DFT (LDA) predicts that AgPSe (Pnma) has an average DOS within approximately ±0.4 eV of the Fermi level of 0.146 states/eV per atom.

DFT-PBEsol predicts that LaIrPd (Imma) has an average DOS within approximately ±0.2 eV of the Fermi level of 0.645 states/eV per atom.

PET-OMat-S (machine-learned potential) gives CrMo₇ (P4/mmm) a min. optical phonon freq. at Γ (imag. as negative) of 137.5 1/cm.

DFT-HSE06 predicts that HfSnPt₂S₈ (C2/m) has a calculated Eg of 0.53 eV.

DFT-PBEsol gives BeZn5Se2Te4 (P3m1) a cell volume per atom of 25.0 A^3/atom.

HSEsol predicts that LuSi₂ (I4₁/amd) has an average DOS within approximately ±0.2 eV of the Fermi level of 0.255 states/eV per atom.

DFT-HSE06 predicts that Sc₃AlO₆ (R3) has a calculated lowest direct band-gap energy E_dir of 6.348 eV and a median photon energy hν for optical transitions of 10.17 eV.

Measurements on unstrained Sc3InN (Pm-3m) find a volume of 17.60 Å³/atom (diffraction). MACE-MPA-0 (machine-learned potential) gives antiperovskite Sc3InN (Pm-3m) (+1.5% uniaxial strain along [001]) a cell volume per atom of 18.1 A^3/atom.

DFT-PBEsol predicts that Mg2Pb5S5Se2 (Cm) (-2% uniaxial strain along [010]) (remark: doubtful: the gap is so narrow that the bands may be inverted) has an electron band mass of 0.23 m0.

DFT-PBEsol gives CaPAsO₆ (P312) a cell volume per atom of 10.9 A^3/atom.

DFT-HSE06 predicts that Au₈Cd₃ (C2/m) has a cell volume per atom of 18.2 A^3/atom.

r2SCAN+rVV10 gives IrI₃ (C2/m) a mean bond length between the Ir site and its 6 nearest neighbours of 2.671 Å.

When YNbO4 (C2/c) is measured, the density is 5.52 g/cm³. DFT-r2SCAN predicts that YNbO₄ (P-4m2) has an a-axis length of 3.571 Å, a cell length c of 5.395 Å, a ρ of 5.935 g cm⁻³ and an average nearest-neighbour interatomic distance of 2.093 Å.

r2SCAN+rVV10 predicts that CuAu-ordered Ga₂PAs (under biaxial strain of +2% in the (001) plane, other dimensions fixed) has a strain-induced change in total energy of 10.95 meV atom⁻¹ and a mean biaxial stress (tension positive) of 3.760 GPa.

PBEsol+SOC gives CsCl-type ReAl an average DOS within approximately ±0.2 eV of the Fermi level of 1.020 states/eV per atom.

HSE06+D3(BJ) predicts that TiMo₃Se₇Te (P3m1) (remark: doubtful: it includes the strain energy of another functional's geometry) has a formation energy from the elements of -0.77 eV atom⁻¹.

DFT-r2SCAN predicts that HfSnO₄ (P-4m2) (P = 9 GPa) has a relative volume change of -4.338 %.

DFT (LDA) gives MgHg₃SeSTe₂ (Cm) (remark: doubtful: it includes the strain energy of another functional's geometry) a formation energy from the elements of -0.43 eV atom⁻¹.

DFT-HSE06 predicts that TiBi₂FeO₆ (R3) has a maximum spin magnetic moment on a single atom of 3.546 μB.

In the lab, GeF4 (phase not stated) shows a density of 3.148 g/cm³ (78 K). HSE06+D3 predicts that GeF4 (C2/c) has an a-axis length of 9.183 Å, a unit cell dimension b of 4.477 Å, a cell length c of 8.563 Å, a ρ of 3.149 g cm⁻³, an average nearest-neighbour interatomic distance of 1.690 Å and a β (conventional cell) of 117.1 deg.

DFT-r2SCAN gives In2Ga5As7 (R3m) (remark: doubtful: the gap is so narrow that the bands may be inverted) an electron band mass of 0.03 m0.

rMS-RPBEl gives Ru₆Ge₂Si (P-62m) an average DOS within approximately ±0.2 eV of the Fermi level of 1.210 states/eV per atom.

HSE12s gives Ba₂Pt₂Pd₂As₃ (I-4m2) (at the lattice parameters of Ba₂Pt₂Pd₂P₃) a calculated Eg of 0.00 eV.

DFT-PBEsol gives AgLi₂IrH₆ (P-3m1) a formation energy from the elements of -0.31 eV atom⁻¹.

DFT-PBEsol predicts that scheelite-type YVO₄ (-2.4% (100) biaxial strain) has a strain-induced change in total energy of 9.586 meV atom⁻¹ and a mean biaxial stress (tension positive) of -5.237 GPa.

DFT-PBEsol predicts that IrRhGa₄ (P4/mmm) has an average DOS within approximately ±0.2 eV of the Fermi level of 0.465 states/eV per atom.

SevenNet-l3i5 (machine-learned potential) predicts that IrCo₆Ag₅ (Cmmm) has a GH of 55.92 GPa, a VRH Young's modulus of 149.2 GPa, a Poisson's ratio (Voigt–Reuss–Hill average) of 0.334, a longitudinal wave speed cL in a polycrystal of 4.614 km s⁻¹, an aggregate shear-wave velocity VS of 2.304 km s⁻¹ and a Debye temperature derived from elastic moduli of 317.4 K.

DFT-PBEsol predicts that PbCd₄Se₂Te₃ (I-4m2) has a directional harmonic mean hole mass ⟨1/mh*⟩⁻¹ of 0.916 m0.

DFT-r2SCAN predicts that K4Sn4As2BiSb (I4mm) has a ρ of 4.289 g cm⁻³, an average nearest-neighbour interatomic distance of 3.161 Å, an a-axis length of 7.664 Å, a cell length c of 14.66 Å and a mean bond length between the Sn site and its 4 nearest neighbours of 3.006 Å.

MACE-MPA-0 (machine-learned potential) gives InCr₅S₈ (C2/m) a cell volume per atom of 19.2 A^3/atom.

DFT-r2SCAN predicts that Hf4Ru3Zn (P4/mmm) (at 2 GPa) has a cell volume per atom of 16.9 A^3/atom.

DFT-r2SCAN gives LaPtInO6 (P312) (on the lattice of LaPtAlO6) an average nearest-neighbour interatomic distance of 1.984 Å and a mean bond length between the In site and its 6 nearest neighbours of 2.087 Å.